CoTa$_{2}$ [Fm-3m, no. 225], on the lattice of CoCu2 / SevenNet-0 (machine-learned potential) (remark: without LO-TO splitting) / ω$_{max}$(Γ) 206 cm-1
Si$_{3}$N$_{4}$ [I-43d, no. 220], on the lattice of Ge3N4 / SevenNet-0+D3(BJ) (machine-learned potential) (remark: without LO-TO splitting) / ω$_{max}$(Γ) 717 cm-1; vs lab value: unstrained Si3N4 (P63/m): highest zone-centre phonon = 1047 cm⁻¹ (Raman)
CuAu-ordered AgInSe$_{2}$ / DFT (LDA) (remark: without LO-TO splitting) / ω$_{max}$(Γ) 208 cm-1; vs lab value: AgInSe2 (I-42d): highest zone-centre phonon = 219 cm⁻¹ (single crystal, polarised far-infrared reflectivity at room temperature)
In7P6As [Cm] / PET-MAD-S 1.6 (machine-learned potential) (remark: without LO-TO splitting) / ω$_{max}$(Γ) 329 cm-1
wurtzite GaAs [P63mc], -1.5% biaxial strain in the (0001) plane / GFN1-xTB (tight binding) (remark: without LO-TO splitting) / ω$_{max}$(Γ) 229 cm-1; vs lab value: GaAs (P63mc): highest zone-centre phonon = 267 cm⁻¹ (nanostructure, Raman scattering at room temperature)
CaHgGeSe$_{3}$ [P-6, no. 174] / DFT-PBE (remark: without LO-TO splitting) / ω$_{max}$(Γ) 297 cm-1
fluorite-type PtSn$_{2}$ [Fm-3m, no. 225], -1.6% biaxial strain in the (001) plane / PET-OMat-S (machine-learned potential) (remark: without LO-TO splitting) / ω$_{max}$(Γ) 139 cm-1
zinc-blende FeN, +2.4% biaxial strain in the (001) plane, other dimensions held / PET-MAD-S 1.6 (machine-learned potential) (remark: without LO-TO splitting) / ω$_{max}$(Γ) 620 cm-1
otavite (CdCO$_{3}$), -3.6% biaxial strain in the (10-10) plane, other dimensions held / DFT-PBE (remark: without LO-TO splitting) / ω$_{max}$(Γ) 1408 cm-1; vs lab value: unstrained CdCO3 (R-3c): highest zone-centre phonon = 1393 cm⁻¹ (powder, Raman at ambient conditions)
ordered Hf$_{0.5}$Ti$_{0.5}$C [P4/mmm, no. 123] / DFT-PBEsol (remark: without LO-TO splitting) / ω$_{max}$(Γ) 660 cm-1
Zr$_{10}$AlCd$_{6}$Sn [P-31m, no. 162] / SevenNet-l3i5 (machine-learned potential) (remark: without LO-TO splitting) / ω$_{max}$(Γ) 242 cm-1
Ba$_{2}$FeNbO$_{6}$ [P4/mmm, no. 123] / MACE-MPA-0 (machine-learned potential) (remark: not the ground state; without LO-TO splitting) / ω$_{max}$(Γ) 637 cm-1
PbZrO$_{3}$ [Amm2, no. 38], -1.5% biaxial strain in the (100) plane / DFT-PBEsol (remark: without LO-TO splitting) / ω$_{max}$(Γ) 590 cm-1
TiAl [P-6m2], at 8 GPa / SevenNet-0 (machine-learned potential) (remark: without LO-TO splitting) / ω$_{max}$(Γ) 269 cm-1
K$_{2}$NaCl$_{3}$ [P-3m1, no. 164], +2.4% biaxial strain in the (0001) plane / DFT-PBE (remark: without LO-TO splitting) / ω$_{max}$(Γ) 188 cm-1
Mg$_{2}$CdPAs [P3m1, no. 156] / SevenNet-l3i5 (machine-learned potential) (remark: without LO-TO splitting) / ω$_{max}$(Γ) 287 cm-1
YAlN$_{2}$ [P4/mmm, no. 123] / PET-OMat-S (machine-learned potential) (remark: without LO-TO splitting) / ω$_{max}$(Γ) 609 cm-1
WSeTe [P-6m2], +1% biaxial strain in the (0001) plane, other dimensions held / rev-vdW-DF2 (remark: without LO-TO splitting) / ω$_{max}$(Γ) 283 cm-1
ZrMoS$_{4}$ [P-6m2, no. 187], -2.4% biaxial strain in the (0001) plane / DFT (LDA) (remark: without LO-TO splitting) / ω$_{max}$(Γ) 447 cm-1
Mg$_{5}$ZnO$_{6}$ [P2/m, no. 10] / DFT-PBE (remark: without LO-TO splitting) / ω$_{max}$(Γ) 614 cm-1
TiSiC$_{2}$ [P6$_{3}$mc, no. 186], -3% uniaxial strain along [0001] / DFT-PBE (remark: without LO-TO splitting) / ω$_{max}$(Γ) 815 cm-1
rock-salt BaSe [Fm-3m], at 1 GPa / DFT-PBEsol (remark: without LO-TO splitting) / ω$_{max}$(Γ) 115 cm-1; vs lab value: BaSe (Fm-3m) at ambient pressure: highest zone-centre phonon = 100 cm⁻¹ (infrared reflection TO mode)
Y$_{2}$MnSe$_{4}$ [Fd-3m, no. 227] / MACE-MPA-0 (machine-learned potential) (remark: without LO-TO splitting) / ω$_{max}$(Γ) 228 cm-1
Lu$_{2}$PCl$_{2}$Br [P2/m, no. 10] / PBE+D3(BJ) (remark: without LO-TO splitting) / ω$_{max}$(Γ) 374 cm-1
Hg$_{4}$SSe$_{2}$Te [P3m1, no. 156] / PET-MAD-S 1.6 (machine-learned potential) (remark: without LO-TO splitting) / ω$_{max}$(Γ) 238 cm-1
Sc$_{2}$GaBi$_{3}$ [P-6m2, no. 187] / PET-OMat-S (machine-learned potential) (remark: without LO-TO splitting) / ω$_{max}$(Γ) 222 cm-1
Bi2 La1 O6 Sc1 [R3] / SevenNet-0+D3(BJ) (machine-learned potential) (remark: without LO-TO splitting) / ω$_{max}$(Γ) 562 cm-1
β-Ge3N4 [P63/m], +1.6% uniaxial strain along [0001] / DFT-PBE (remark: without LO-TO splitting) / ω$_{max}$(Γ) 855 cm-1; vs lab value: unstrained Ge3N4 (Fd-3m): highest zone-centre phonon = 856 cm⁻¹ (powder, Raman spectroscopy)
Fe$_{2}$Co$_{2}$Pd$_{3}$ [I4mm, no. 107] / EAM (force field) (remark: without LO-TO splitting) / ω$_{max}$(Γ) 284 cm-1
MnCo$_{4}$Ni$_{3}$ [P-4m2, no. 115] / MACE-MPA-0 (machine-learned potential) (remark: without LO-TO splitting) / ω$_{max}$(Γ) 242 cm-1
Li4BaSe2I2 [P4/mmm] / MACE-MPA-0 (machine-learned potential) (remark: without LO-TO splitting) / ω$_{max}$(Γ) 374 cm-1
ordered PbS$_{0.25}$Se$_{0.75}$ [P4/mmm, no. 123], -4.5% uniaxial strain along [001] / DFT-PBE (remark: without LO-TO splitting) / ω$_{max}$(Γ) 212 cm-1